monoclinic GaAl3N4 (space group Cm), (010) facet, 7.9 Å film
functional: HSE06@PBE
theoretical energy band gap: 3.62 eV
experimental value: GaAl3N4 (alloy, P63mc): band gap 5.2 eV (film, doped, 295 K, photoluminescence)

Y2ScAlO6 (space group P-6m2), neutral O vacancy (next to 3 Sc), 30-atom cell, from the pure elements
functional: MACE-MPA-0 (machine-learned potential)
ΔE_f: 6.54 eV

3C-SiC (space group F-43m), (110) surface, 9.2 Å film, hydrogen-capped
functional: HSE06@PBE
CBM depth below vacuum: 2.69 eV

NiSi2 (space group P-3m1)
functional: DFT-PBEsol
electronic DOS in a window of about ±0.2 eV centered on the Fermi energy: 0.291 states/eV per atom
⟨v_F⟩: 9.777 10⁵ m/s

rhombohedral PbCdSeTe (space group R3m), (11-20) facet, 8.5 Å film
functional: r2SCAN+rVV10
theoretical energy band gap: 1.15 eV

hexagonal BaSi2 (space group P6/mmm), (11-20) facet, 4.1 Å film
functional: r2SCAN+SOC
WF: 3.31 eV

rutile-type SiO2, (110) facet, 12.0 Å film
functional: DFT-HSE06
theoretical smallest direct gap: 5.632 eV
experimental value: bulk SiO2 (P42/mnm): optical gap 8.75 eV (single crystal, 290 K, optical absorption threshold)

monoclinic RuNiGe2 (space group P2_1), (100) facet, 9.5 Å film
functional: DFT-PBE
WF: 4.40 eV

orthorhombic MgTiSnO5 (space group Cmc2_1)
functional: rigid-ion Morse (force field)
atomic volume: 12.3 Å3/atom

trigonal NbGaC2 (space group P-3m1), (11-20) facet, 5.3 Å film
functional: DFT-PBE
remark: doubtful: it includes the strain energy of another functional's geometry
surface energy per unit area: 1.73 J/m²

Mg2ZnO3 (space group P-3m1), N substituting for O (next to 3 Mg and 3 Zn), 1 in 12
functional: DFT-r2SCAN
net spin magnetisation per cell: 1 μ_B
maximum spin magnetic moment on a single atom: 0.488 μ_B

rhombohedral CsAsF6 (space group R-3)
functional: DFT-r2SCAN
lattice parameter along the a axis: 7.658 Å
cell length c: 7.877 Å
calculated density: 4.007 g cm⁻³
mean NN distance: 1.916 Å
average distance from As to its 6 nearest neighbors: 1.747 Å
experimental value: a = 7.723 Å (single crystal, single-crystal X-ray diffraction)